DFT results

According to DFT-PBEsol, lead incorporated on the antimony sublattice in S3 Sb1 Sc4 (P6_3/mmc) (1 in 6) has a substitutional energy of 1.07 eV.

At the HSE12s level, the (101) Ge3 Ti4 V1 surface (I4/mcm) (11.1 Å film) shows a mean density of states in a window of roughly ±0.2 eV centred on EF of 0.503 states/eV per atom.

At the r2SCAN+rVV10 level, the (010) surface of Fe2P2O7 (iron(II) diphosphate) (C2/m) (11.9 Å film) (remark: doubtful: the cells may differ in a second way, such as a distortion that only some of them made, so their differences needn't come from the stated change) shows a surface energy per unit area of 0.55 J/m².

According to DFT-PBEsol, Hf1 Mn8 Ti2 Zn1 (P3m1) has a bulk modulus of 229 GPa.

At the optPBE-vdW level, the (100) Bi1 Os1 Se1 surface (P2_1/c) (12.0 Å film) shows a calculated electronic band gap of 0.00 eV.

According to DFT-PBEsol, Pd13Si2 (P-1) (remark: without LO-TO splitting) has a top zone-centre optical mode of 359 cm⁻¹.

According to HSE12s, Bi2 In1 Pd6 (P-62m) has a calculated electronic band gap of 0.00 eV.

At the PET-MAD-S 1.6 (machine-learned potential) level, the (100) Be1 C1 N2 surface (I-4m2) (5.9 Å film) shows a surface energy per unit area of 0.39 J/m².

At the HSE12s level, the (001) Ge2 O6 V1 surface (C2/c) (5.2 Å film) shows a calculated electronic band gap of 0.90 eV.

According to DFT-HSE06, the (101) Ir3 Si1 surface (I4/mcm) (6.6 Å film) has a workfunction of 5.06 eV.

At the SOGGA level, a (010) surface slab of Sc1 Zn2 Zr1 (about 14 Å thick ({110} on the underlying cubic axes), with Lu for the outermost Sc) shows a mean density of states in a window of roughly ±0.2 eV centred on EF of 0.830 states/eV per atom.

At the DFT (LDA) level, the (010) O5 Sr2 Zn3 surface (Immm) (4.2 Å film) shows an ionization energy of 4.77 eV.

At the BLYP level, the (100) Al3 Ni5 surface (Pbam) (7.4 Å film) shows a mean density of states in a window of roughly ±0.2 eV centred on EF of 0.572 states/eV per atom.

According to DFT-PBEsol, a (11-20) film of KNaGe2As2 (about 8 Å thick, with In for the outermost Na) has a calculated electronic band gap of 0.55 eV.

At the DFT-r2SCAN level, the (010) surface of In2AlSb3 (Imm2) (6.8 Å film) shows a surface energy per unit area of 0.50 J/m².

According to HISS, the (10-10) ordered W1.5Mo1.5Al surface (R32) (8.1 Å film) (remark: doubtful: it includes the strain energy of another functional's geometry) has a surface energy per unit area of 3.38 J/m².

At the DFT-PBEsol level, Er substituting for Ca in CaF2 (Pnma) (1 in 8) shows a calculated width of the largest electronic gap close to EF of 0.870 eV and a calculated HOMO-LUMO gap of 0.000 eV. When undoped CaF2 (Fm-3m) is measured, the band gap is 12.0 eV.

According to TASK, the (100) As1 Hf1 P1 surface (P4/nmm) (3.6 Å film) has an ionization energy of 5.21 eV.

At the PET-OMat-S (machine-learned potential) level, a neutral hydrogen monovacancy (site 1 of 4) in Cs2 H5 N1 (Cm) (32-atom cell, from the pure elements) shows a defect formation energy of 0.22 eV.

According to r2SCAN-L, a neutral C interstitial in Y5PdAl4 (P4/mmm) (40-atom cell, from the pure elements) (remark: doubtful: it includes the strain energy of another functional's geometry) has a defect formation energy of -0.63 eV.

At the M08-HX level, Cu3PS4 (Pmn21) shows a calculated width of the largest electronic gap close to EF of 4.852 eV and a calculated HOMO-LUMO gap of 4.852 eV.

According to rev-vdW-DF2, a two-dimensional (2D) nanosheet of NiO2 (nickel(IV) oxide) has a CBM depth below vacuum of 7.07 eV.

According to DD-r2SCANH, a neutral oxygen monovacancy (site 5 of 8) in ordered Sn0.75Ge0.25O2 (Cm) (36-atom cell) has a calculated width of the largest electronic gap close to EF of 3.759 eV and a calculated HOMO-LUMO gap of 3.759 eV.

According to MACE-MPA-0 (machine-learned potential), Al3 Cu1 Ti2 (P3m1) has an E_f of -0.14 eV per atom.